Calculated properties

8H-zinc sulphide was studied in r²SCAN, where its volume equals 20 Å³/atom. As measured, it has a volume of 19.71 Å³/atom (8-layer polytype, diffraction).

ordered Zr₀.₂₅Ti₀.₇₅O₂ (Cmmm) was studied in rigid-ion Morse (force field), where its shear modulus (Hill average) equals 129.7 GPa, its Young's modulus (Hill average) equals 328.3 GPa, its Poisson's ratio (Hill average) equals 0.266, its longitudinal speed of sound in a polycrystal equals 9.461 km/s, its transverse speed of sound in a polycrystal equals 5.340 km/s and its elastic Debye temperature equals 794.1 K.

WMo2GeSi5 (Cm) (-1.2% uniaxial strain along [010]) was studied in WC, where its density of states within about 0.2 eV of the Fermi level equals 0.096 states/eV per atom.

MgMnF4 (Cmmm) (+3% uniaxial strain along [010], other dimensions held) was studied in LDA (VWN), where its largest spin moment on one atom equals 4.413 μB.

Mn6RuPtN2 (P4/mmm) was studied in PBEsol (remark: doubtful), where its net moment equals 1.0 μB/atom.

TaReSe₄ (P2/m) was studied in LDA, where its volume equals 20 Å³/atom.

Within PBE, La₂NiZnSb₄ (P4̄m2) (2 GPa) is found to have a density of states within about 0.2 eV of the Fermi level of 0.334 states/eV per atom.

ordered AlSe₀.₅S₀.₅ (P6̄m2) was studied in PBE+D3(BJ), where its lowest optical phonon at the zone centre (negative if imaginary) equals 24.62 cm⁻¹ and its mean electronic relative permittivity equals 6.416.

Within HSE06@PBE, tantala (Pbam) (+2.4% biaxial strain parallel to (010)) is found to have a calculated smallest direct gap of 4.781 eV. Measurements on unstrained Ta2O5 (Amm2) find a band gap of 4.0 eV (powder, diffuse reflectance).

SnPt2S6 (P-3m1) was studied in PBE+D3(BJ) (remark: without LO-TO splitting), where its top optical phonon equals 352 cm-1.

NiCu3Al4 (P4/mmm) (+0.75% biaxial strain in the (110) plane) was studied in PBEsol, where its lattice constant a equals 2.938 Å, its lattice constant c equals 11.76 Å, its density equals 5.845 g/cm³, its mean distance to the nearest neighbour equals 2.520 Å, its shortest distance from Al to its first shell of neighbours equals 2.482 Å and its longest distance from Al to its first shell of neighbours equals 3.002 Å.

MgCo₃O₄ (P3m1) was studied in PET-OMat-S (machine-learned potential), where its volume equals 12 Å³/atom.

Within PET-OMat-S (machine-learned potential), WTiSi2 (Pmc21) (remark: without LO-TO splitting) is found to have a top optical phonon of 436 cm-1.

zinc silicon nitride (P3m1) was studied in PBEsol, where its volume equals 10 Å³/atom.

Within PBEsol, Ge₂HfZrO₆ (R3m) is found to have an energy of formation of -2.5 eV/atom.

RuAl₂ (I4/mmm) (10 GPa) was studied in LDA (remark: without LO-TO splitting), where its top optical phonon equals 483 cm-1.

lithium fluoride was studied in LDA, where its shear modulus (Hill average) equals 62.33 GPa, its Young's modulus (Hill average) equals 151.0 GPa, its elastic constant C11 equals 159.8 GPa, its elastic constant C12 equals 50.76 GPa and its elastic constant C44 equals 68.18 GPa. As measured, LiF (Fm-3m) has a shear modulus of 49 GPa, a Young's modulus of 116 GPa (cubic, 293 K, polycrystal average from single-crystal data), a C11 of 108.6 GPa (300 K, ultrasonic pulse-echo), a C12 of 42.6 GPa (single crystal, 293 K, ultrasonic) and a C44 of 63.5 GPa (NaCl structure, single crystal, 298 K, adiabatic, ultrasonic).

fluorite-type titanium hydride was studied in PBEsol, where its density of states within about 0.2 eV of the Fermi level equals 0.566 states/eV per atom and its mean Fermi velocity equals 1.933 10⁵ m/s.

TaNi3 (Pmmn) (-2.4% uniaxial strain along [001]) was studied in PBEsol, where its density of states within about 0.2 eV of the Fermi level equals 0.614 states/eV per atom, its energy relative to the unstrained cell equals 6.438 meV/atom and its uniaxial stress, positive in tension equals -7.165 GPa.

sulfur (P3₂21) (+0.75% biaxial strain parallel to (0001)) was studied in rev-vdW-DF2, where its lowest optical phonon at the zone centre (negative if imaginary) equals 18.39 cm⁻¹.

Within rev-vdW-DF2, Bi₃SbTe₆ (Pm) (-1.2% [100] uniaxial strain) is found to have a volume of 34 Å³/atom.

Within vdW-DF-C09, MgZn₂O₃ (I4̄m2) (biaxially strained by +2.4% in the (001) plane, cell otherwise fixed) is found to have a lowest optical phonon at the zone centre (negative if imaginary) of 122.9 cm⁻¹.

Within PBEsol, KLiTa₂O₆ (R32) (1.5 GPa) is found to have a volume of 12 Å³/atom.

ruthenium was studied in PBEsol, where its volume equals 13 Å³/atom. Experimentally, it has a volume of 13.55 Å³/atom (diffraction).

Within MACE-MPA-0 (machine-learned potential), Fe₃Co₂Mn (P3̄m1) is found to have a shear modulus (Hill average) of 85.83 GPa, a Young's modulus (Hill average) of 219.8 GPa, an elastic constant C11 of 320.2 GPa, an elastic constant C12 of 107.9 GPa, an elastic constant C13 of 72.80 GPa and an elastic constant C33 of 356.7 GPa.

CePd₂Si₂ (I4/mmm) was studied in PBEsol, where its density of states at the Fermi level equals 1.030 states/eV per atom, its spin polarisation near the Fermi level equals 15.40 % and its largest spin moment on one atom equals 0.268 μB. In experiments on CePd2Si2 (I4/mmm), the ordered moment is 0.7 μB (tetragonal ThCr2Si2 type, for Ce, neutron scattering).

VTaSe₄ (P6̄m2) (-2% biaxial strain parallel to (0001)) was studied in PBE, where its net moment equals 0.2 μB/atom.

CsCl-type cesium auride (Pm3̄m) was studied in HSE06, where its calculated band gap equals 1.3 eV. Experiment gives CsAu (Pm-3m) an optical gap of 2.6 eV (CsCl type, 298 K).

Cd4S3Se (Pm) was studied in PBEsol, where its calculated smallest direct gap equals 0.846 eV.

Within r²SCAN, CoPtNi (I4mm) is found to have a volume of 12 Å³/atom.

La₂YTi₃O₉ (P3̄m1) (4 GPa) was studied in PBE, where its calculated band gap equals 0.0 eV.

Within PBE, cubic ferroferric oxide (in the unit cell of Ga₃O₄) is found to have a mean distance to the nearest neighbour of 2.000 Å and a mean distance from the Fe site to its first shell of neighbours of 2.065 Å.